With PET-MAD-S 1.6 (machine-learned potential), we obtain for CuTa5 (Cmmm) a bulk modulus of 161 GPa. Calculations on Mo3Ta (P4/mmm) with GGA-PBEsol yield a bulk modulus of 264 GPa. When NiS (NiAs type, P63/mmc) is measured, the bulk modulus is 156 GPa (diamond-anvil powder XRD). Calculations on nickel monosulfide (Fm-3m) with GGA-PBEsol yield a bulk modulus of 158 GPa. Calculations on C2PSiZr4 (P-6m2) with PET-OMAD-S (machine-learned potential) yield a bulk modulus of 158 GPa. With GGA-PBEsol, we obtain for Ba3C4La (I4/mmm) a bulk modulus of 50 GPa. Calculations on CdHg2S4Zn (I-4) with GGA-PBEsol yield a bulk modulus of 65 GPa. Calculations on TiRuRh2 (P4/mmm) with GGA-PBEsol yield a bulk modulus of 265 GPa. With GGA-PBEsol, we obtain for Al4GaP5 (I-4) a bulk modulus of 87 GPa. With GGA-PBEsol, we obtain for Cl2HgS2Sb2 (C2/m) a bulk modulus of 18 GPa. With GGA-PBEsol, we obtain for Ga3NbV2 (C2/m) a bulk modulus of 163 GPa. With PET-OMAD-S (machine-learned potential), we obtain for AgBa2 (P-3m1) a bulk modulus of 12 GPa. In the lab, InPO4 (Cmcm) shows a bulk modulus of 97 GPa (powder, synchrotron XRD in a diamond anvil cell). Calculations on CrVO4-type InPO4 (Cmcm) with r²SCAN yield a bulk modulus of 102 GPa. With LDA, we obtain for Cd2GaLiS4 (I-42m) a bulk modulus of 56 GPa. Calculations on BePb2Sn3Te6 (C2/m) with PET-OMat-S (machine-learned potential) yield a bulk modulus of 26 GPa. Calculations on Au3Nb3V (P-6m2) with PET-OMat-S (machine-learned potential) (remark: not the ground state) yield a bulk modulus of 160 GPa. Calculations on W2TiCuAl8 (P312) with EAM (force field) (remark: doubtful: it relaxed to a cell whose proportions differ from the given one's by over 8%) yield a bulk modulus of 83 GPa. With PET-MAD-S 1.6 (machine-learned potential), we obtain for As2GaIn5Sb4 (Cm) a bulk modulus of 47 GPa. With LDA, we obtain for Cd2Y (Fd-3m) a bulk modulus of 79 GPa. Calculations on LaPbZn (P6_3mc) with GGA-PBEsol yield a bulk modulus of 57 GPa. With r²SCAN, we obtain for HgLaSi (P6_3/mmc) a bulk modulus of 80 GPa. With GGA-PBEsol, we obtain for Au2Ga2MgY (P-3m1) a bulk modulus of 93 GPa. With LDA, we obtain for CsRbTe2 (Pmc2_1) (remark: doubtful: it relaxed to a cell whose proportions differ from the given one's by over 8%) a bulk modulus of 20 GPa. With MACE-MPA-0 (machine-learned potential), we obtain for LaY2NO2 (P-3m1) a bulk modulus of 137 GPa. With SevenNet-0 (machine-learned potential), we obtain for Nb4ZnSnC2 (P-6m2) a bulk modulus of 153 GPa.